Computed values

Ag4O4STe (P2_13)
functional: HSE06
remark: doubtful: it includes the strain energy of another functional's geometry
ΔHf: -0.73 eV per atom

C3GaGeNSi2 (Pm)
functional: LDA
ΔHf: -0.26 eV per atom

rutile-type O2Ru
functional: SCAN+rVV10
remark: doubtful: it includes the strain energy of another functional's geometry
ΔHf: -1.29 eV per atom
lab value: formation enthalpy -305.1 kJ/mol (298 K, Kubaschewski thermochemical tables)

Ba-Ag-Hg-Ga compound Ba2Ag3HgGa6 (P-6m2)
functional: r2SCAN
ΔHf: -0.27 eV per atom

Ba-Pd-In-Sn compound BaPdInSn2 (I4mm)
functional: r2SCAN
ΔHf: -0.67 eV per atom

lanthanum manganese boride (La2Mn5B4) (Fmmm)
functional: r2SCAN
ΔHf: -0.22 eV per atom

Mg4AuZn3 (R-3m)
functional: HSE06
remark: doubtful: it includes the strain energy of another functional's geometry
ΔHf: -0.20 eV per atom

vanadium ruthenium telluride (V3RuTe6) (R-3)
functional: PET-OMat-S (machine-learned potential)
remark: not the ground state
ΔHf: -0.24 eV per atom